Computed values

TiZrMoIr (space group F-43m) by DFT-PBEsol => lowest optical phonon at the zone centre (negative if imaginary) 162.3 cm⁻¹, electron-phonon coupling constant λ 0.664, electrons' mean free path at 300 K 4.581 nm
tetragonal YPd2P2 (space group P4/mmm) by hybrid DFT (HSE06) => volume 17 Å³ per atom
rhombohedral Li4AgI5 (space group R3m) by vdW-DF-C09 => calculated band gap 2.7 eV
tetragonal LaOsSi3 (space group I4mm), under biaxial strain of -2% in the (001) plane by rev-vdW-DF2 => density of states within about 0.2 eV of the Fermi level 0.381 states/eV per atom, energy relative to the unstrained cell 9.788 meV/atom, mean in-plane stress, positive in tension -4.447 GPa
monoclinic Ga2Al2Te3S3 (space group Cm) by SCAN+rVV10 => volume 24 Å³ per atom
zinc monoxide (ZnO) by DFT-PBEsol => lowest optical phonon at the zone centre (negative if imaginary) 88.53 cm⁻¹
3R-moly disulfide, ε_[1-100] = +1%, uniaxial by LDA+SOC => volume 17 Å³ per atom [measured: unstrained MoS2 (R3m): volume = 17.68 Å³/atom (diffraction)]
cubic Sr4Zr3PbO12 (space group Im-3m) by DFT (r2SCAN) => calculated band gap 3.2 eV
AlBAsSb (space group Pmm2) by DFT (r2SCAN) => lowest optical phonon at the zone centre (negative if imaginary) 88.12 cm⁻¹, mean lattice thermal conductivity at 300 K 50.77 W/(m K), mean lattice thermal conductivity at 300 K with a single isotope of each element 52.95 W/(m K)
SrSeO4 (space group I41/a), -2.25% biaxial strain in the (001) plane by DFT (r2SCAN) => lowest optical phonon at the zone centre (negative if imaginary) 98.69 cm⁻¹, mean electronic relative permittivity 2.983, long-wavelength refractive index (mean over directions) 1.727, birefringence (extraordinary less ordinary index) -0.011
GeAsSe (space group Pnna), +2.25% uniaxial strain along [010] by RS-DDH => calculated smallest direct gap 2.197 eV
orthorhombic CdZn2Se3 (space group Imm2) by PET-OMAD-S (machine-learned potential) => volume 24 Å³ per atom
orthorhombic Mg2TaN3 (space group Cmc21) by M08-SO => calculated smallest direct gap 6.964 eV
tetragonal Hg2BrI (space group P42cm) by rVV10 => volume 34 Å³ per atom
orthorhombic TeSeO4 (space group Pmc21) by SCAN+rVV10 (remark: doubtful: the cell and its end members may not have kept one structure) => energy of mixing from SeO2 and TeO2 in the Pmc21 structure -5.237 meV/atom
ZnS (space group I4/m) by DFT (r2SCAN) => density 3.476 g/cm³, mean distance to the nearest neighbour 2.282 Å, lattice constant a 9.857 Å, lattice constant c 3.833 Å, mean distance from the S site to its 4 nearest neighbours 2.347 Å [measured: ZnS (phase not stated): density = 4 g/cm³]